DFT results

Calculations on cubic perovskite CaNbO3 [Pm-3m] with vdW-DF-cx yield a density of states within about 0.4 eV of the Fermi level of 0.238 states/eV per atom.
With mBEEF, we obtain for BaLiAgGa [P21/m, #11] (2 + 2 superlattice) a density of states within about 0.4 eV of the Fermi level of 0.560 states/eV per atom.
Calculations on Nb5RuSiGe [P-4m2, #115] (2 + 2 superlattice) with r2SCAN yield a volume of 16.1 Å³/atom.
With rev-vdW-DF2, we obtain for BaSrCd2Bi2H2 [P4mm, #99] (1 + 1 superlattice) a median energy of the optical transitions of 2.558 eV.
When VB (Cmcm) is measured, the formation enthalpy is -138.49 kJ/mol (298 K). Calculations on CrB-type vanadium monoboride with r2SCAN+rVV10 (remark: doubtful: it includes the strain energy of another functional's geometry) yield a formation energy of -0.93 eV/atom.
Experimentally, ZnS (P63mc) has a volume of 19.81 Å³/atom (diffraction). Calculations on wurtzite ZnS [P63mc] with HISS yield a volume of 19.6 Å³/atom.
Calculations on ErPS4 [I41/amd] with HSE06 yield a magnetic moment of 0.50 μB/atom.
With r2SCAN, we obtain for Na2SrCaSb2 [P-4m2] (4 + 4 superlattice) a hole mass (harmonic mean over directions) of 3.767 m_e.